HSE06 predicts that hexagonal cadmium telluride has a calculated widest gap near the Fermi level of 1.616 eV and a calculated gap between filled and empty levels of 1.616 eV. Measurements on CdTe (P63mc) find a band gap of 1.47 eV (film, UV-Vis absorption).